With PBE, we obtain for C substituting for N (CN) (site 2 of 2) in β-trisilicon tetranitride (P6<sub>3</sub>/m) (6.25% C) a net magnetic moment of the simulation cell (spin only) of 1 Bohr magnetons and a maximum spin magnetic moment on a single atom of 0.378 Bohr magnetons.
With PBE, we obtain for Pt<sub>3</sub>Pd<sub>5</sub>Ge<sub>4</sub>Si<sub>4</sub> (Pm) (remark: doubtful: it includes the strain energy of another functional's geometry) a Pt<sub>2</sub>GeSi–Pd<sub>2</sub>GeSi mixing energy (Pm endmembers as reference) of -12.88 meV atom⁻¹.
Calculations on the (110) surface of Pb5S4Te (I4/m) (13.4 Å film) with PBEsol yield a conduction band minimum below the vacuum level of 3.54 eV.
With PBEsol, we obtain for Bi substituting for Ge (next to 3 C and 1 Si) in Ge2Si9C (P3m1) (1 in 6) an a of 3.772 Å, a unit-cell parameter c of 18.69 Å, an average distance from the dopant site to its 4 nearest neighbors of 2.668 Å and a ΔV<sub>atom</sub>/V<sub>atom</sub> of 1.599 %.
With PBEsol, we obtain for the (110) surface of fcc platinum (15.2 Å film) an average nearest-neighbor distance of 2.708 Å, a distance between the top and bottom atomic planes of the slab of 13.59 Å and a minimum distance between any two atoms of 2.671 Å.
Calculations on the (010) surface of ordered GeS<sub>0.2</sub>Te<sub>0.8</sub> (Cm) (8.3 Å film) with LDA yield a conduction band minimum below the vacuum level of 4.20 eV.
With HSE06+D3(BJ), we obtain for Ti<sub>3</sub>AgCuTeP<sub>6</sub>O<sub>24</sub> (R3) a calculated bandgap energy of 2.57 eV.
Calculations on the (100) surface of AlGa<sub>2</sub>NP<sub>2</sub> (Imm2) (3.6 Å film) with revPBE (remark: doubtful: it includes the strain energy of another functional's geometry) yield a specific surface energy of 0.55 J/m^2.
With PBEsol, we obtain for Sn3PbF8 (Pm-3m) (remark: doubtful: the cell and its end members may not have kept one structure) a PbF<sub>2</sub>–SnF<sub>2</sub> mixing energy (Fm-3m endmembers as reference) of 0.296 meV atom⁻¹.
Calculations on the (100) surface of CoGa3 (P42/mnm) (9.4 Å film) with PBE yield an electron work function of 4.38 eV.
Calculations on the (100) surface of ordered In<sub>0.8</sub>Al<sub>0.2</sub>P (Imm2) (6.2 Å film) with PBE yield a conduction band minimum below the vacuum level of 4.57 eV.
With SevenNet-0 (machine-learned potential), we obtain for Ru substituting for Ni (RuNi) in NiPdCoSi<sub>6</sub> (P3m1) (1 in 4) a substitution energy E<sub>sub</sub> of -0.25 eV.
Calculations on Pd<sub>2</sub>CaP<sub>2</sub> (I4/mmm) with PBE (remark: doubtful: it includes the strain energy of another functional's geometry) yield an E<sub>f</sub> of -0.87 eV per atom.
Calculations on a nanosheet of Sn<sub>2</sub>ZrSe<sub>6</sub> (C2/m) (1 layer) with PBE+D3(BJ) yield an E<sub>f</sub> of -0.55 eV per atom.
With PBEsol, we obtain for the (11-20) surface of SnSi<sub>2</sub>CGe<sub>2</sub> (P3m1) (5.7 Å film) (remark: doubtful: the cell's symmetry or starting geometry may have kept it from a lower structure) an electron work function of 4.82 eV.
Calculations on ordered Zr<sub>0.5</sub>Ti<sub>0.5</sub>N (Pmmn) with r2SCAN+rVV10 yield a density of electronic states g(E) within roughly 0.2 eV on either side of the Fermi level of 0.366 states/eV per atom.
Calculations on the (110) surface of ordered Ba<sub>0.5</sub>Sr<sub>0.5</sub>O (P4/mmm) (8.0 Å film) with PBE0@PBE yield a conduction band minimum below the vacuum level of 0.74 eV.
With PBEsol, we obtain for the (100) surface of orthorhombic platinum monosilicide (Pnma) (5.6 Å film) a density of electronic states g(E) within roughly 0.2 eV on either side of the Fermi level of 0.615 states/eV per atom.
With SevenNet-0 (machine-learned potential), we obtain for the (010) surface of ordered Ta<sub>0.5</sub>Nb<sub>0.5</sub>P (Pmm2) (14.9 Å film) a specific surface energy of 2.05 J/m^2.
Calculations on ordered In<sub>0.5</sub>Ga<sub>0.5</sub>Te (R-3m) with r2SCAN yield a density of electronic states g(E) within roughly 0.4 eV on either side of the Fermi level of 0.411 states/eV per atom.
With PBEsol, we obtain for Cl substituting for Se (ClSe) in chalcopyrite CGSe (I-42d) (25% Cl) a unit-cell parameter c of 11.06 Å, an average distance from the dopant site to its 4 nearest neighbors of 2.632 Å and a ΔV<sub>atom</sub>/V<sub>atom</sub> of -2.229 %.
With MACE-MPA-0 (machine-learned potential), we obtain for the (10-10) surface of anti-CdI2-type dititanium monoxide (P-3m1) (10.3 Å film) a specific surface energy of 2.07 J/m^2.
With r2SCAN, we obtain for a neutral C vacancy in dolomite CaMgC2O6 (R-3) (40-atom cell) a net magnetic moment of the simulation cell (spin only) of 2 Bohr magnetons and a maximum spin magnetic moment on a single atom of 0.575 Bohr magnetons.
With HSE06, we obtain for the (0001) surface of hexagonal trisodium bismuthide (P6<sub>3</sub>/mmc) (14.4 Å film) a calculated smallest valence-to-conduction band gap at the same k-point of 0.455 eV. When Na3Bi (6-layer polytype, P63/mmc) is measured, the band gap is 0.07 eV (film, 3 layers, 4.5 K, scanning tunnelling spectroscopy).